Computed values

Q: What does non-SCC DFTB (tight binding) give for low quartz (SiO2)?
A: The V/N is 12.3 Å3/atom.
When SiO2 (P3221) is measured, the volume is 12.55 Å³/atom (diffraction).

Q: What does MACE-MPA-0 (machine-learned potential) give for Ti8CN3 (space group #21)?
A: The V/N is 13.0 Å3/atom.

Task: estimate the PET-MAD-S 1.6 (machine-learned potential) result for CsKNaScF6 (space group #47).
Answer: V/N 16.2 Å3/atom

Task: estimate the r²SCAN result for NbPSe (space group #71).
Answer: V/N 17.6 Å3/atom
In experiments on it, the volume is 17.15 Å³/atom (diffraction).

Task: estimate the GGA-PBEsol result for GeSi2N4 (space group Imma).
Answer: V/N 8.8 Å3/atom

Task: estimate the MACE-MPA-0 (machine-learned potential) result for Y2O2Te (space group I4/mmm).
Answer: V/N 19.3 Å3/atom

Task: estimate the PET-MAD-S 1.6 (machine-learned potential) result for HfSi2 (space group #70).
Answer: V/N 16.0 Å3/atom
Experimentally, HfSi2 (Cmcm) has a volume of 16.23 Å³/atom (diffraction).

Task: estimate the PET-OMat-S+D3(BJ) (machine-learned potential) result for ordered Al0.625In0.375P0.25As0.25Sb0.5 (space group #8).
Answer: V/N 27.0 Å3/atom